With LDA, we obtain for monoclinic Li7Mn4CoO12 (C2) (+2% biaxial strain in the (001) plane) (remark: not the ground state) a calculated band gap of 0.00 eV.
With r2SCAN, we obtain for rhombohedral PbSiP2 (R3m) (at 3 GPa) a calculated band gap of 0.00 eV.
With vdW-DF-C09, we obtain for orthorhombic VTiGe2 (Cmmm) a calculated band gap of 0.00 eV.
Calculations on rhombohedral NiCo3GeSi3 (R3) (at 7.5 GPa) with PBEsol yield a calculated band gap of 0.00 eV.
With PBEsol, we obtain for a two-dimensional (2D) nanosheet of GeInSbTe4 (on the lattice of GeBiSbTe4) a calculated band gap of 0.00 eV.
Calculations on tetragonal Cs2AuInBr6 (P4/mmm) (on the lattice of Cs2AuInI6) with PBE yield a calculated band gap of 0.00 eV.
Calculations on orthorhombic WTaAg2 (Imm2) with r2SCAN yield a calculated band gap of 0.00 eV.
With BLYP, we obtain for tetragonal Sr2TiNbO6 (P4/mmm) (on the lattice of Sr2ZrNbO6) a calculated band gap of 0.00 eV.
Calculations on monoclinic aluminum trichloride (C2/m) (+1.5% biaxial strain in the (001) plane) with HSE06 yield a calculated band gap of 6.58 eV.
Calculations on Cd2SSe (P-4m2) (+3% biaxial strain in the (001) plane) with HSE06@PBE yield a calculated band gap of 1.51 eV.
Experimentally, Na3Bi (bilayer (two triple layers), (001) oriented, P63/mmc) has a band gap of 0.41 eV (few layers, film, 2 layers, 5 K, scanning tunnelling spectroscopy). With HSE06+D3(BJ), we obtain for cubic trisodium bismuthide (at 2 GPa) a calculated band gap of 0.40 eV.
With r2SCAN, we obtain for tetragonal Sr2HfPbO6 (P4/mmm) a calculated band gap of 2.06 eV.
In experiments on SiC (P63mc), the band gap is 2.86 eV (6H, 298 K, indirect). With LDA, we obtain for 6H-SiC (P63mc) a calculated band gap of 2.03 eV.
With r²SCAN0, we obtain for rhombohedral CdHg4S5 (R3m) a calculated band gap of 1.53 eV.
Calculations on trigonal Hg2Ag4Cl5Br (P3m1) with PW91 (remark: doubtful: the gap is so narrow that the bands may be crossed or inverted) yield a calculated band gap of 0.09 eV.
With PBE+rVV10L, we obtain for rhombohedral Zn3InScO6 (R3m) a calculated band gap of 1.32 eV.